{"compound": "BaCu3O4", "space_group": "Cmmm, No. 65", "system": "uniaxial [001] strain of +4.5%", "method": "PBEsol+SOC", "theoretical E_gap [eV]": 0.00}
{"compound": "ordered Mg0.2Zn0.8S0.2Se0.8", "space_group": "I-4m2, No. 119", "system": "uniaxial [001] strain of -1%", "method": "optB88-vdW", "theoretical E_gap [eV]": 1.47}
{"compound": "BaPb3O4", "space_group": "I4mm, No. 107", "system": "uniaxial [100] strain of +0.75%", "method": "DFT-PBEsol", "theoretical E_gap [eV]": 1.87}
{"compound": "monoclinic gallium oxide", "system": "uniaxial [010] strain of +2%", "method": "DFT-PBEsol", "theoretical E_gap [eV]": 2.15, "experiment": "unstrained Ga2O3 (C2/m): band gap = 4.8 eV (approximate)"}
{"compound": "YMnAl2", "space_group": "Cmcm", "method": "HSE12s", "theoretical E_gap [eV]": 0.00}
{"compound": "Zr2TaRu6Sn3", "space_group": "Cmmm", "method": "AM05", "theoretical E_gap [eV]": 0.00}
{"compound": "SrSnV2O8", "space_group": "P-3m1", "method": "DD-RSH-CAM", "theoretical E_gap [eV]": 6.87}
{"compound": "ScAgO2", "space_group": "P63/mmc", "system": "+1% biaxial strain in the (0001) plane", "method": "GW (G0W0@PBE)", "theoretical E_gap [eV]": 3.63, "experiment": "unstrained ScAgO2 (R-3m): optical gap = 3.8 eV (powder, diffuse reflectance)"}